Calculated properties

In the lab, MnRhP (P-62m) shows a bulk modulus of 213.5 GPa (high-pressure X-ray diffraction). When orthorhombic MnRhP (No. 62) is calculated with r2SCAN, the bulk modulus B is 155 GPa.
We ran PBEsol on monoclinic Y6AsS5 (No. 12) and found that its bulk modulus B is 99 GPa.
When cubic Ca4Po3Te (No. 221) is calculated with r2SCAN, the bulk modulus B is 36 GPa.
We ran MACE-MPA-0 (machine-learned potential) on tetragonal Pd4Ag3Ga (No. 139) and found that its bulk modulus B is 121 GPa.
We ran PBEsol on AgAuSb2Te2 (Cm) and found that its bulk modulus B is 43 GPa.
We ran PET-MAD-S 1.6 (machine-learned potential) on orthorhombic BeCd3Te2Se2 (No. 35) and found that its bulk modulus B is 47 GPa.
When orthorhombic InAu3Sb (No. 59) is calculated with PET-MAD-S 1.6 (machine-learned potential), the bulk modulus B is 86 GPa.
We ran PBEsol on Sc6BiO12 (R-3) and found that its bulk modulus B is 157 GPa.
We ran PET-OMAD-S (machine-learned potential) on monoclinic Sc5GeS5 (No. 12) and found that its bulk modulus B is 79 GPa.
We ran SevenNet-l3i5 (machine-learned potential) on trigonal Cs3F2Cl (No. 164) and found that its bulk modulus B is 14 GPa.
We ran MACE-MPA-0 (machine-learned potential) on monoclinic Zr4PdPt3Ge4 (No. 6) and found that its bulk modulus B is 169 GPa.
We ran PBEsol on monoclinic Pt4CuGa (No. 12) and found that its bulk modulus B is 243 GPa.